According to OFR2, UAuP2 (I4/mmm, No. 139) has a density of electronic states g(E) within roughly 0.2 eV on either side of the Fermi level of 1.108 states/eV per atom and a spin polarization around the Fermi energy of 45.37 %.
According to DFT-PBEsol, Hf3Ge2 (P4/mbm, No. 127) (10 GPa) has a density of electronic states g(E) within roughly 0.2 eV on either side of the Fermi level of 0.647 states/eV per atom.
According to hybrid DFT (HSE06), Sr2MgAl7 (P-4m2, No. 115) has a density of electronic states g(E) within roughly 0.2 eV on either side of the Fermi level of 0.174 states/eV per atom.
According to DFT-PBEsol, delta′-NbN has a density of electronic states g(E) within roughly 0.2 eV on either side of the Fermi level of 0.206 states/eV per atom and an avg. Fermi velocity v_F of 4.704 10⁵ m/s.
At the OFR2 level, Co2NiGa3 (P4/mmm, No. 123) shows a density of electronic states g(E) within roughly 0.2 eV on either side of the Fermi level of 0.478 states/eV per atom.
According to DFT (r2SCAN), Co3Si2 (P4/mmm, No. 123) (using the Co3Al2 cell parameters) has a density of electronic states g(E) within roughly 0.2 eV on either side of the Fermi level of 0.416 states/eV per atom and a largest local magnetic moment (spin contribution) of 2.059 μ_B.
At the DFT (r2SCAN) level, Zr2Ti2C3 (C2/m, No. 12) (sheared by +1.5% between the [001] and [010] axes) shows a density of electronic states g(E) within roughly 0.2 eV on either side of the Fermi level of 0.387 states/eV per atom, a ΔE vs. the undeformed cell of 1.433 meV atom⁻¹ and a shear stress τ of 2.279 GPa.
At the DFT (r2SCAN) level, KHfTe2 (R3m, No. 160) shows a density of electronic states g(E) within roughly 0.2 eV on either side of the Fermi level of 0.516 states/eV per atom, an avg. Fermi velocity v_F of 4.429 10⁵ m/s, an arithmetic mean of the Voigt and Reuss shear moduli of 21.80 GPa, an isotropic Young's modulus in the Voigt–Reuss–Hill (VRH) scheme of 54.94 GPa, an elastic modulus C11 of 65.98 GPa and an elastic modulus C12 of 21.88 GPa.
At the DFT (r2SCAN) level, LaCoIr (Imma) shows a density of electronic states g(E) within roughly 0.2 eV on either side of the Fermi level of 0.915 states/eV per atom.
At the DFT-PBEsol level, Re3Ir (Pm-3m, No. 221) shows a density of electronic states g(E) within roughly 0.2 eV on either side of the Fermi level of 0.734 states/eV per atom, an avg. Fermi velocity v_F of 5.525 10⁵ m/s, an arithmetic mean of the Voigt and Reuss shear moduli of 224.0 GPa, an isotropic Young's modulus in the Voigt–Reuss–Hill (VRH) scheme of 567.8 GPa, an elastic modulus C11 of 605.9 GPa and an elastic modulus C12 of 306.9 GPa.
At the optB88-vdW level, orthorhombic CuGeO3 (Pmma) (+4.5% shear strain between [001] and [100]) shows a density of electronic states g(E) within roughly 0.2 eV on either side of the Fermi level of 0.292 states/eV per atom, a spin polarization around the Fermi energy of -42.08 % and a largest local magnetic moment (spin contribution) of 0.560 μ_B.
According to DFT (LDA), La2Ni2In (P4/mbm, No. 127) (ε_biax = +3.6% in the (100) plane, all other strains zero) has a density of electronic states g(E) within roughly 0.2 eV on either side of the Fermi level of 0.733 states/eV per atom, a ΔE vs. the undeformed cell of 27.06 meV atom⁻¹ and an avg. in-plane stress (+ = tension) of 5.170 GPa.
At the DFT (LDA) level, Ru2CuAl4 (R-3m, No. 166) shows a density of electronic states g(E) within roughly 0.2 eV on either side of the Fermi level of 0.280 states/eV per atom.
According to HLE17, Cd6Si2NF (Fm-3m, No. 225) (using the Ca6Si2NF cell parameters) has a density of electronic states g(E) within roughly 0.2 eV on either side of the Fermi level of 0.424 states/eV per atom.
According to hybrid DFT (HSE06), FeCo3Pt (P21/m, No. 11) (ε_biax = +1.5% in the (001) plane, all other strains zero) has a density of electronic states g(E) within roughly 0.2 eV on either side of the Fermi level of 0.280 states/eV per atom, a spin polarization around the Fermi energy of -31.36 % and a largest local magnetic moment (spin contribution) of 3.425 μ_B.
At the DFT (LDA) level, Sc2AuIn (P4/mmm, No. 123) shows a density of electronic states g(E) within roughly 0.2 eV on either side of the Fermi level of 0.809 states/eV per atom and an avg. Fermi velocity v_F of 3.294 10⁵ m/s.
At the DFT (r2SCAN) level, ZnS (Pm-3m, No. 221) shows a density of electronic states g(E) within roughly 0.2 eV on either side of the Fermi level of 0.555 states/eV per atom and an avg. Fermi velocity v_F of 5.534 10⁵ m/s.
Experiment gives Ni (Fm-3m) an ordered moment of 0.62 μB (for Ni, neutron scattering). At the PBEsol+SOC level, Ni (R-3m, No. 166) shows a density of electronic states g(E) within roughly 0.2 eV on either side of the Fermi level of 1.783 states/eV per atom, a largest local magnetic moment (spin contribution) of 0.635 μ_B and a maximum on-site orbital magnetic moment (absolute value) of 0.046 μ_B.
At the DFT-PBEsol level, TaAs (Fm-3m, No. 225) shows a density of electronic states g(E) within roughly 0.2 eV on either side of the Fermi level of 0.754 states/eV per atom, an avg. Fermi velocity v_F of 6.272 10⁵ m/s, an arithmetic mean of the Voigt and Reuss shear moduli of 47.28 GPa, an isotropic Young's modulus in the Voigt–Reuss–Hill (VRH) scheme of 129.8 GPa, an elastic modulus C11 of 402.1 GPa and an elastic modulus C12 of 53.52 GPa.
According to hybrid DFT (HSE06), Ru3Cu2 (R-3m, No. 166) has a density of electronic states g(E) within roughly 0.2 eV on either side of the Fermi level of 0.831 states/eV per atom.
According to hybrid DFT (HSE06), HfW2Se4Te2 (P3m1, No. 156) has a density of electronic states g(E) within roughly 0.2 eV on either side of the Fermi level of 0.315 states/eV per atom.
According to DFT-PBEsol, Al4NAsSb2 (P3m1, No. 156) has a density of electronic states g(E) within roughly 0.2 eV on either side of the Fermi level of 0.183 states/eV per atom.
At the DFT-PBEsol level, TaGaO2 (R-3m) shows a density of electronic states g(E) within roughly 0.2 eV on either side of the Fermi level of 0.323 states/eV per atom and an avg. Fermi velocity v_F of 6.853 10⁵ m/s.
According to TASK, Hf7Ru (I4/mmm, No. 139) has a density of electronic states g(E) within roughly 0.2 eV on either side of the Fermi level of 1.251 states/eV per atom.